DFT results

[revPBE+D3(BJ)] B4N2AsP in P1: mean density of states in a window of roughly ±0.4 eV centred on EF = 0.146 states/eV per atom
[PET-OMat-S (machine-learned potential)] TaV2C3 in P-62c: K0 = 294 GPa
[PBE+D3(BJ)] MgO, thin (10-10)-oriented layer, thickness ≈ 14 Å: conduction band minimum below the vacuum level = 2.48 eV
[PBEsol] AuCdSn8(010) slab in C222, 17.7-Å-thick slab: E_surf = 0.49 J m⁻²
[PBEsol] Pb2SSe in P4mm, (110) surface, 12.3 Å film: conduction band minimum below the vacuum level = 3.45 eV
[r2SCAN] wolframite NiWO4(001) slab, 9.8-Å-thick slab (remark: not the ground state): conduction band minimum below the vacuum level = 5.26 eV
[PBEsol] orthorhombic PdSn(001) slab, 12.6-Å-thick slab: E_surf = 1.17 J m⁻²
[PBEsol] CoNiAl2(100) slab in P2_1, 4.6-Å-thick slab: work function Φ = 4.69 eV
[PBE] WMoSSe3 in Cm, two-dimensional structure, 1-layer slab (remark: doubtful): valence band maximum below the vacuum level = 5.39 eV
[PBE] FeNiB2(010) slab in Amm2, 7.3-Å-thick slab: E_surf = 2.87 J m⁻²
[PBEsol] HfTa2C3(010) slab in Immm, 9.0-Å-thick slab: E_surf = 1.79 J m⁻²
[HSE06@PBE] matlockite (PbFCl), (100) face, 4.0-Å-thick slab: theoretical E_gap = 4.84 eV; vs observed: bulk PbFCl (P4/nmm): optical gap 4.59 eV (single crystal, transmission edge)
[SCAN] V4Co3Ni5Sn4 in P-43m: mean density of states in a window of roughly ±0.4 eV centred on EF = 0.814 states/eV per atom, spin polarization P close to the Fermi level = 45.77 %, maximum spin magnetic moment on a single atom = 1.688 μB
[PET-OMat-S+D3(BJ) (machine-learned potential)] In2Al2P3As in Pm: formation energy = -0.32 eV/atom
[SevenNet-0 (machine-learned potential)] wurtzite AlN(10-10) slab in P6_3mc, 16.1-Å-thick slab: E_surf = 2.08 J m⁻²
[HSE06] In5P3As2 in Cm, neutral point defect V_In (site 3 of 5), cell size N_atoms = 30 (remark: doubtful: the step to a band edge, which was taken from another method's bands, may not hold here): theoretical energy of the lowest unoccupied state relative to the highest occupied state = 0.000 eV